{"compound": "SrAl2ZrO6", "space_group": "P4/mmm", "system": "at 2 GPa", "method": "r2SCAN", "change in volume [%]": -0.908}
{"compound": "Fe", "space_group": "I4/mmm", "system": "+2% biaxial strain in the (001) plane", "method": "PBE", "volume [Å³/atom]": 11.0, "measured": "unstrained Fe (Im-3m): volume 11.78 Å³/atom (298 K, diffraction)"}
{"compound": "HfZrCoP", "space_group": "P21/m", "system": "-1.5% uniaxial strain along [100]", "method": "PET-OMat-S (machine-learned potential)", "volume [Å³/atom]": 16.3}
{"compound": "K2PdC2", "space_group": "P-3m1", "system": "-1.5% biaxial strain in the (10-10) plane", "method": "PBE", "volume [Å³/atom]": 24.4}
{"compound": "BiSbSe3", "system": "2D slab", "method": "LDA", "lowest optical phonon at the zone centre (negative if imaginary) [cm⁻¹]": 50.12}
{"compound": "rhombohedral ordered ScIn0.5Ga0.5O3", "space_group": "R3, #146", "method": "PBE", "bulk modulus [GPa]": 170}
{"compound": "hexagonal K5LiSe3", "space_group": "P-62m, #189", "method": "PET-MAD-S 1.6 (machine-learned potential)", "remark": "without LO-TO splitting", "top optical phonon [cm-1]": 390}
{"compound": "YInAl2N4", "space_group": "P2/m", "method": "PBE", "calculated smallest direct gap [eV]": 1.545}
{"compound": "orthorhombic TiPd4AlI2", "space_group": "Imm2, #44", "system": "-1.2% biaxial strain in the (001) plane", "method": "LDA", "density of states within about 0.2 eV of the Fermi level [states/eV per atom]": 0.783}
{"compound": "L21 MnFe2Al", "method": "PBEsol", "remark": "not the ground state", "largest spin moment on one atom [μB]": 2.114, "Poisson's ratio (Hill average)": 0.239, "longitudinal speed of sound in a polycrystal [km/s]": 7.486, "transverse speed of sound in a polycrystal [km/s]": 4.384, "elastic Debye temperature [K]": 651.1}
{"compound": "rhombohedral NiAgAl2", "space_group": "R3m, #160", "system": "+3% biaxial strain in the (0001) plane, other dimensions held", "method": "PBE", "calculated band gap [eV]": 0.00}
{"compound": "orthorhombic Li2GeO3 (lithium metagermanate)", "space_group": "Cmc21, #36", "method": "PET-OMat-S+D3(BJ) (machine-learned potential)", "volume [Å³/atom]": 10.6, "measured": "volume 10.66 Å³/atom (diffraction)"}
{"compound": "Ba2SnTiO6", "space_group": "Fm-3m", "method": "vdW-DF-C09", "lowest optical phonon at the zone centre (negative if imaginary) [cm⁻¹]": 127.6}
{"compound": "SrCuHfO4", "space_group": "I4mm", "system": "at 5 GPa", "method": "PBEsol", "volume [Å³/atom]": 11.8}
{"compound": "rhombohedral MgAl2O4 (magnesium aluminium oxide)", "space_group": "R3m, #160", "method": "rigid-ion Morse (force field)", "volume [Å³/atom]": 9.3, "measured": "MgAl2O4 (Fd-3m): volume 9.42 Å³/atom (diffraction)"}
{"compound": "trigonal W3RuN4", "space_group": "P3m1, #156", "method": "PBE", "density of states within about 0.2 eV of the Fermi level [states/eV per atom]": 0.637}